DFT results

compound	space group	theory	cell volume per atom [Å³ per atom]	experimental value
cadmium metasilicate	P-1, no. 2	DFT (r2SCAN)	12.7	CdSiO3 (P21/c): volume 12.62 Å³/atom (293 K, diffraction)
ordered InSb0.25As0.25P0.5	I-42m, no. 121	r2SCAN+rVV10	28.2	-
GdIn6GaSe20	P1, no. 1	r2SCAN+rVV10	28.2	-
Pb2TaF9	P2_13, no. 198	r2SCAN+rVV10	18.8	-
zinc metaborate	R-3, no. 148	DFT (r2SCAN)	8.4	-
Pd16SiBi7	I4/mmm, no. 139	DFT (r2SCAN)	18.2	-
NaLi2Mg6Ga3Te12	Pmn2_1, no. 31	r2SCAN+rVV10	32.3	-
TaMoN2	P63/mmc	DFT (r2SCAN)	10.4	-
YNiP2	I-4m2	DFT (r2SCAN)	16.6	-
PbHf7O15	P2_1, no. 4	DFT (r2SCAN)	12.2	-
hexagonal antiperovskite Ba3SbN	P6_3/mmc, no. 194	r2SCAN+rVV10	32.5	-
MoFe42Si13As2	I4mm	DFT (r2SCAN)	11.6	-
Mn2Co4AlSb	I4_1/amd, no. 141	DFT (r2SCAN)	12.3	-
Rb3SbTe3	P213	r2SCAN+rVV10	43.6	-
epsilon carbide (Fe3C)	-	OFR2	9.9	Fe3C (Pnma): volume 9.70 Å³/atom (340 K, diffraction)
NaZr8TaC8Bi2	R-3m, no. 166	DFT (r2SCAN)	15.2	-
SrV2O(PO4)2	Pnma, no. 62	r2SCAN+U	12.6	volume 12.43 Å³/atom (diffraction)
ZrCu4Si2	P42/mnm	DFT (r2SCAN)	13.4	-
TlBa24N8F23	Cm, no. 8	r2SCANh	23.2	-
NaCl-type hafnium monoxide	-	DFT (r2SCAN)	11.8	-
Rb3HfSbO6	R-3c	DFT (r2SCAN)	17.8	-
K3SrTeBr3	P4/mmm, no. 123	r2SCAN+rVV10	35.6	-
MgVO3	Cmcm	r2SCAN+U	13.9	MgVO3 (Cmmm): volume 13.88 Å³/atom (diffraction)
ZnGa3ON3	P1, no. 1	DFT (r2SCAN)	11.5	-
CaRhO3	I4/m	DFT (r2SCAN)	11.6	-
CaLaSb2	R-3m, no. 166	DFT (r2SCAN)	34.0	-
Sr3Ru4Sn13	Pm-3n, no. 223	DFT (r2SCAN)	24.3	-
BiMg2ZnTe5	P3m1, no. 156	rev-vdW-DF2	33.5	-
Y2TiO5	C2/c, no. 15	r2SCAN+rVV10	12.9	-
MgGa2Te4	I-4, no. 82	DFT (r2SCAN)	32.7	-
Pt3Ag2B	Cmcm, no. 63	r2SCAN+D4	14.4	-
Cs2MgGeCl6	Amm2, no. 38	DFT (r2SCAN)	28.6	-